Computed values

compound	space group	method	remark	ΔE_f [eV atom⁻¹]	measured
In2GaAlN2P2	#38	PBEsol	-	-0.21	-
BaCd2AgZn	#107	r²SCAN+D3(BJ)+SOC	-	-0.23	-
Li4NBr	#166	PET-MAD-S 1.6 (machine-learned potential)	-	-0.94	-
ZrNbSiC	#186	r²SCAN+SOC	-	-0.74	-
Ga5P3AsSb	#160	r2SCAN	-	-0.40	-
NbRu2RhAl2	P4mm	HSE06	-	-0.88	-
V2Ir3Si	P4/mmm	optB88-vdW	doubtful: it includes the strain energy of another functional's geometry	-0.44	-
Bi2Te2Se	#71	r²SCAN+D4	-	-0.24	Bi2Te2Se (R-3m): formation enthalpy = -101.6 kJ/mol (powder, 298 K, EMF of concentration cells)
TaNbW2BC	#1	SG4	-	-0.36	-
Lu6Pb3O2	#139	LDA	-	-1.47	-
Ti2IrAg	#123	HSE06	-	-0.40	-
CaAuZn2Si	#107	optB88-vdW	-	-0.47	-
WNi	#63	r2SCAN	-	0.07	-
Na3PSe3S	#160	PBEsol	-	-0.79	-
Pd2PtTeS5	#8	HSE06+D3(BJ)	-	-0.41	-
Ag5In	#187	r²SCAN+SOC	-	0.03	-